With DFT (r2SCAN), we obtain for CaY3Pt4Cd2 (C2) a cell volume per atom of 22 Å^3/atom.

Calculations on Ag6AsPS8 (Pm) (under uniaxial strain of -2.4% in the [100] direction) with CHGNet 0.3.0 (machine-learned potential) yield a cell volume per atom of 23 Å^3/atom.

With rev-vdW-DF2, we obtain for Cu5Ag (P4/mmm) a cell volume per atom of 13 Å^3/atom.

With DFT (r2SCAN), we obtain for NiFe (C2/m) a cell volume per atom of 11 Å^3/atom. In the lab, NiFe (P4/mmm) shows a volume of 11.49 Å³/atom (diffraction).

With DFT (LDA), we obtain for ScInAl2N4 (I-4) a cell volume per atom of 12 Å^3/atom.

With r2SCAN+rVV10, we obtain for TaTiW3 (I4mm) a cell volume per atom of 16 Å^3/atom.

With DFT (PBEsol), we obtain for PdMn8 (I4/mmm) a cell volume per atom of 11 Å^3/atom.

Calculations on CdHgTe2 (Pmc21) with Stillinger-Weber (force field) yield a cell volume per atom of 34 Å^3/atom.